| compound | space group | case | theory | result | experimental value |
|---|---|---|---|---|---|
| trigonal Te | - | - | PET-OMat-S (machine-learned potential) | volume 35.2 Å³ per atom | volume = 33.94 Å³/atom (diffraction) |
| Ni5CuBi2 | Amm2 | - | DFT (PBE) | formation energy 0.14 eV per atom | - |
| InGaPAs | R3m | under biaxial strain of +2.4% in the (0001) plane | GFN1-xTB (tight binding) | lowest optical phonon at the zone centre (negative if imaginary) 38.91 cm⁻¹ | - |
| HgGa2S4 | Ama2 | under biaxial strain of +2.4% in the (001) plane | r2SCAN meta-GGA | energy relative to the unstrained cell 3.341 meV/atom; mean in-plane stress, positive in tension 0.991 GPa | - |
| Nb3CN2 | P-3m1 | - | MACE-MPA-0 (machine-learned potential) | elastic constant C44 123.3 GPa; Poisson's ratio (Hill average) 0.387; longitudinal speed of sound in a polycrystal 7.390 km/s; transverse speed of sound in a polycrystal 3.172 km/s; elastic Debye temperature 477.3 K | - |
| TlBPAs | R3m | - | PET-OMAD-S (machine-learned potential) | volume 19.7 Å³ per atom | - |
| diamond-cubic Ge | Fd-3m | - | DFT (PBE) | mean distance to the nearest neighbour 2.494 Å; lattice constant a 5.758 Å; mean distance from the Ge site to its 4 nearest neighbours 2.494 Å | a = 5.657 Å (diamond) |
| NiAgAl2 | R3m | under biaxial strain of +3% in the (0001) plane | MACE-MPA-0 (machine-learned potential) | volume 15.6 Å³ per atom | - |
| Cu2In2S3Se | C2 | - | DFT (PBEsol) | volume 21.6 Å³ per atom | - |
| In2SeS | P-3m1 | - | PBE+D3(BJ) | mean electron effective mass 0.10 electron masses | - |
| RuCrCoSi | F-43m | - | MACE-MPA-0 (machine-learned potential) | formation energy -0.32 eV per atom | - |
| YAlN2 | P3m1 | - | GW (G0W0 from PBE) | computed smallest direct gap 3.258 eV | - |
| In2BN3 | P3m1 | - | r2SCAN meta-GGA | hole mass (harmonic mean over directions) 0.264 m_e | - |
| Zr3Al3C5 | P6_3/mmc | P = 6 GPa | r2SCAN meta-GGA | computed band gap 0.00 eV | Zr3Al3C5 (P63/mmc) at ambient pressure: band gap = 0 eV (metallic, no gap) |
| InCuNiSn | F-43m | - | PET-OMat-S (machine-learned potential) | lowest optical phonon at the zone centre (negative if imaginary) -42.25 cm⁻¹ | - |
| C14 Laves phase NbFe2 | - | - | DFT (PBE) | lattice constant a 4.799 Å; lattice constant c 7.846 Å; density 8.682 g/cm³; mean distance to the nearest neighbour 2.528 Å; shortest distance from Fe to its first shell of neighbours 2.379 Å; longest distance from Fe to its first shell of neighbours 2.421 Å | a = 4.835, c = 7.88 Å (C14) |
| CaCl2 | Fm-3m | +3.38% [110]/[001] shear strain | DFT (PBEsol) | static dielectric constant 9.9 | unstrained CaCl2 (deformed rutile, Pnnm): static permittivity = 10.5 |
| B-beta CsSnI3 | - | - | DFT (PBEsol) | computed band gap 0.28 eV | - |
| α-GeS | - | under biaxial strain of +2% in the (100) plane | rev-vdW-DF2 | lattice constant a 10.48 Å; lattice constant b 3.746 Å; lattice constant c 4.393 Å; density 4.032 g/cm³; mean distance to the nearest neighbour 2.449 Å; shortest distance from S to its first shell of neighbours 2.449 Å | GeS (Pnma): a = 10.47, b = 3.64, c = 4.3 Å (295 K, on the paper's own axes); unstrained GeS (orthorhombic, Pnma): density = 4.24 g/cm³ (single crystal, calculated from X-ray cell) |
| CaY2CrO6 | R-3 | - | PET-OMat-S (machine-learned potential) | volume 13.1 Å³ per atom | - |
| In2GaAlO6 | P-6m2 | - | DFT (PBEsol) | elastic constant C33 298.2 GPa; elastic constant C44 101.9 GPa; Poisson's ratio (Hill average) 0.310; longitudinal speed of sound in a polycrystal 6.972 km/s; transverse speed of sound in a polycrystal 3.657 km/s; elastic Debye temperature 543.3 K | - |
| antiperovskite Cr3GaN | Pm-3m | - | DFT (PBEsol) | density of states within about 0.2 eV of the Fermi level 1.002 states/eV per atom | - |
| TiSiC2 | P6_3mc | - | DFT (PBEsol) | volume 11.6 Å³ per atom | - |
| Nb2NiCo3 | P6_3/mmc | - | PET-OMat-S (machine-learned potential) | volume 12.8 Å³ per atom | - |